First-principles data

compound; symmetry; case; theory; remark; result; measured
4H-CdI2; P63mc; -; HSE06@PBE; -; calculated bandgap energy 2.99 eV; band gap = 3.2 eV (an indirect gap, at an unstated temperature, by optical absorption, on a single crystal)
titanium tantalum niobium carbide (TiTaNbC3); I4mm; -1.6% biaxial strain in the (001) plane; LDA; -; calculated bandgap energy 0.00 eV; -
orthorhombic tridymite (silica); C2221; -; PET-OMat-S (machine-learned potential); -; cell volume per atom 15.6 Å^3/atom; volume = 15.08 Å³/atom (diffraction)
Mn-Fe-Pt-Ni compound MnFe2PtNi12; R-3m; -; r²SCAN; -; magnetization M 1.18 μB/atom; -
tantalum vanadium selenide (TaVSe5); Pm; -; optB88-vdW; -; calculated minimum direct band gap 0.425 eV; -
In2GaAlO6; R3; +2.4% biaxial strain in the (0001) plane; GGA-PBE; -; "strain-induced change in total energy 15.04 meV atom⁻¹; mean in-plane normal stress in the tension-positive convention 9.113 GPa"; -
MgSiN2; P3m1; -; GGA-PBE; doubtful; directionally averaged hole effective mass (harmonic mean) 0.974 m₀; -
magnesium indium gallium oxide (Mg2InGa3O8); R-3m; -; HSE06@PBE; -; calculated bandgap energy 4.29 eV; -